Crystal & Symmetry & Case & Functional & Result & experimental value \\
\hline
AuNCO & Cmcm & on the lattice of AgNCO & HSE06+D3(BJ) & calculated smallest direct gap 2.113 eV & - \\
Cu$_{2}$S$_{3}$ & Fdd2 & using the Ag$_{2}$S$_{3}$ cell parameters & PBE0-1/3 & calculated smallest direct gap 3.657 eV & - \\
ordered Sb$_{2}$S$_{1.5}$Se$_{0.5}$Te & R3m & - & r2SCAN+rVV10 & calculated smallest direct gap 0.307 eV & - \\
CuInSSe & I2$_{1}$2$_{1}$2$_{1}$ & - & PBE0 & calculated smallest direct gap 1.595 eV & CuInSSe (I-42d): band gap 1.25 eV (powder, diffuse reflectance) \\
PSe2 & C2 & - & DSH & calculated smallest direct gap 2.288 eV & - \\
Al$_{7}$P$_{2}$As$_{3}$N$_{2}$ & R3m & - & r2SCAN0 & calculated smallest direct gap 1.152 eV & - \\
ordered BiSbS$_{0.5}$Se$_{0.5}$Te$_{2}$ & Cm & -2% strain applied along the [001] axis & r2SCAN+D4 & calculated smallest direct gap 0.607 eV & - \\
Sc$_{2}$AlN$_{3}$ & I4/mmm & +2.25% strain applied along the [001] axis & GAM & calculated smallest direct gap 0.497 eV & - \\
stannite Cu$_{2}$HgSiTe$_{4}$ & I$\bar{4}$2m & (110) plane strained biaxially by +3% & HISS+SOC & calculated smallest direct gap 0.795 eV; energy relative to the unstrained cell 15.79 meV/atom; mean in-plane stress, positive in tension 2.914 GPa & - \\
lead zirconate (PbZrO$_{3}$) & R$\bar{3}$c & using the BaZrO$_{3}$ cell parameters & DD-r2SCANH & calculated smallest direct gap 4.306 eV & - \\
Rb$_{2}$AuBr & R3m & using the Rb$_{2}$AuI cell parameters & r2SCAN & calculated smallest direct gap 3.340 eV & - \\
ordered Mo$_{0.75}$W$_{0.25}$O$_{3}$ & Cm & (001) plane strained biaxially by +1.2% & vdW-DF & calculated smallest direct gap 1.224 eV & - \\
Sr2AlNbO6 & Fm-3m & -0.5% biaxial strain in the (110) plane & HLE17 & calculated smallest direct gap 3.187 eV & - \\
Al$_{3}$BN$_{4}$ & P$\bar{4}$3m & under 3 GPa & RS-DDH & calculated smallest direct gap 5.169 eV & - \\
InAl3PSb3 & Pmm2 & - & r2SCANh & calculated smallest direct gap 1.280 eV & - \\
HfSH2 & R3m & - & mBEEF & calculated smallest direct gap 0.772 eV & - \\
InAl$_{5}$AsSb$_{5}$ & P3m1 & (11$\bar{2}$0) plane strained biaxially by +1.5% & HSE06 & calculated smallest direct gap 1.013 eV; energy relative to the unstrained cell 4.763 meV/atom; mean in-plane stress, positive in tension 1.719 GPa & - \\
ordered CdS$_{0.75}$Te$_{0.25}$ & P3m1 & - & B3PW91 & calculated smallest direct gap 1.063 eV & - \\
CaAl2Te2Se2 & Pnc2 & - & PBE0 & calculated smallest direct gap 3.564 eV & - \\
Zr$_{4}$Fe$_{2}$Pt$_{2}$Bi$_{3}$Sb & C2 & - & M05-2X & calculated smallest direct gap 3.629 eV & - \\
BaPb$_{2}$Br$_{5}$Cl & Cm & - & HSE06 & calculated smallest direct gap 4.281 eV & - \\
palladium tetrafluoride (PdF$_{4}$) & Fdd2 & (001) plane strained biaxially by +0.8% & HISS & calculated smallest direct gap 3.963 eV & - \\
CsCaP & P4/nmm & +1% biaxial strain in the (001) plane, other dimensions held & SCAN0 & calculated smallest direct gap 3.438 eV & - \\
MgZnSe2 & R3m & -3% biaxial strain in the (0001) plane & SOGGA11-X & calculated smallest direct gap 4.686 eV & - \\